First-principles data

According to PBEsol, 2H-Si$_{0.5}$Ge$_{0.5}$ (+3.6% biaxial strain parallel to (0001)) has an atomic volume of 23 Å^3/atom.
At the Stillinger-Weber (force field) level, Zn6TeS2Se3 (C2) shows an atomic volume of 23 Å^3/atom.
According to PBE, BaPbZr2O6 (Pmm2) (at 2.5 GPa) has an atomic volume of 15 Å^3/atom.
At the PBEsol level, ordered Ga$_{0.25}$Al$_{0.75}$As (No. 38) shows an atomic volume of 23 Å^3/atom.
At the PBE level, CsF$_6$KMo (No. 216) shows an atomic volume of 21 Å^3/atom.
At the EAM (force field) level, Mg3Cu5 (C222) (-1% uniaxial strain along [001]) shows an atomic volume of 16 Å^3/atom.
At the PET-OMat-S+D3(BJ) (machine-learned potential) level, rhombohedral lithium niobate (No. 161) shows an atomic volume of 11 Å^3/atom. Measurements on it find a volume of 10.55 Å³/atom (diffraction).
According to vdW-DF-cx, NbTe4 (P4/mcc) has an atomic volume of 29 Å^3/atom. Experimentally, it has a volume of 27.67 Å³/atom (diffraction).
According to LDA, HS (No. 92) has an atomic volume of 13 Å^3/atom.
According to PBE+U, Pb2HfTiO6 (P4mm) has an atomic volume of 14 Å^3/atom.
At the PBE level, cubic SrZrO3 (Pm-3m) shows an atomic volume of 15 Å^3/atom. In the lab, SrZrO3 (Pnma) shows a volume of 13.79 Å³/atom (diffraction).
According to PET-OMat-S (machine-learned potential), ordered Zr$_{0.2}$Ti$_{0.8}$N (No. 139) has an atomic volume of 10 Å^3/atom.
According to rev-vdW-DF2, ordered CdS$_{0.5}$Se$_{0.5}$ (No. 129) has an atomic volume of 22 Å^3/atom.
At the SevenNet-l3i5+D3(BJ) (machine-learned potential) level, Cd3In2SnO8 (Cm) shows an atomic volume of 15 Å^3/atom.
According to PET-MAD-S 1.6+D3(BJ) (machine-learned potential), GaO$_3$Sc (No. 161) has an atomic volume of 11 Å^3/atom.
At the PET-OMAD-S (machine-learned potential) level, C$_6$HfNb$_3$Si$_2$ (No. 156) shows an atomic volume of 13 Å^3/atom.
At the PET-MAD-S 1.6 (machine-learned potential) level, ordered InAs$_{0.5}$Sb$_{0.5}$ (No. 115) shows an atomic volume of 32 Å^3/atom.
According to PBE, Al$_2$GeSiY$_2$ (No. 12) (+3% biaxial strain parallel to (100)) has an atomic volume of 21 Å^3/atom.
According to SevenNet-l3i5 (machine-learned potential), In$_6$MoTa (No. 123) (+1.5% biaxial strain parallel to (100)) has an atomic volume of 21 Å^3/atom.
At the PBEsol level, Ga$_2$InO$_6$Sc (No. 156) (at 4 GPa) shows an atomic volume of 11 Å^3/atom.
According to PW91+U, Cd2Ta2O7 (Fd-3m) has an atomic volume of 13 Å^3/atom. In experiments on Cd2Ta2O7 (Fd-3m), the volume is 12.71 Å³/atom (diffraction).
At the PBEsol level, Al$_2$As$_2$Ga$_3$P$_3$ (No. 160) shows an atomic volume of 21 Å^3/atom.
At the PBEsol level, scandium aluminate (No. 167) (at 2 GPa) shows an atomic volume of 9 Å^3/atom. Measurements on ScAlO3 (Pnma) at ambient pressure find a volume of 9.30 Å³/atom (293 K, diffraction).
According to PBEsol, HfSi$_4$Ta$_2$Zr (No. 25) has an atomic volume of 17 Å^3/atom.
According to PBEsol, AgAl (No. 65) has an atomic volume of 17 Å^3/atom. Experiment gives AgAl (R-3m) a volume of 17.18 Å³/atom (diffraction).
According to LDA, Zn3S2Te (P3m1) (-1% biaxial strain in the (0001) plane) has an atomic volume of 21 Å^3/atom.
According to revTPSS, LaLu$_2$O$_6$Y (No. 6) (ε_[100] = +2%, uniaxial) has an atomic volume of 13 Å^3/atom.
At the PBE level, Cu$_3$Sn (No. 194) shows an atomic volume of 15 Å^3/atom. When Cu3Sn (Cmcm) is measured, the volume is 14.28 Å³/atom (293 K, diffraction).
At the PET-OMAD-S (machine-learned potential) level, GeNi$_6$Pt$_2$Si$_7$ (No. 6) (at 15 GPa) shows an atomic volume of 12 Å^3/atom.
At the r2SCAN level, CoIrSi$_4$ (No. 166) (at 2 GPa) shows an atomic volume of 14 Å^3/atom.
At the PET-MAD-S 1.6 (machine-learned potential) level, wurtzite GaSb (P63mc) (at 3 GPa) shows an atomic volume of 27 Å^3/atom.
According to PET-OMAD-S (machine-learned potential), ordered Hf$_{0.5}$Ti$_{0.5}$Ge (No. 38) (+1% biaxial strain parallel to (001)) has an atomic volume of 17 Å^3/atom.